First-principles data

Crystal, Space group, Functional, Remark, Formation energy from the elements [eV/atom], measured
hexachlorobenzene (C6Cl6), -, SCAN+rVV10, doubtful: it includes the strain energy of another functional's geometry, -0.2, "formation enthalpy -127.6 kJ/mol (298 K, quoted from CRC Handbook)"
PbCs2F2Br2Cl2, No. 69, DFT (PBEsol), -, -1.7, -
GaTa3C2, No. 194, SCAN, doubtful: it includes the strain energy of another functional's geometry, -0.6, -
Ba2ScBiNb2O9, Cmmm, DFT-LDA, doubtful: it includes the strain energy of another functional's geometry, -3.0, -
Tl3RbI4, No. 65, DFT (PBEsol), -, -1.0, -
Cr2MoAg12, I4/m, DFT-LDA, doubtful: it includes the strain energy of another functional's geometry, 0.4, -
Al2Ni3PdHf2, No. 156, DFT (PBEsol), -, -0.7, -
Nb2Ga, I4/mmm, r2SCAN meta-GGA, -, -0.2, -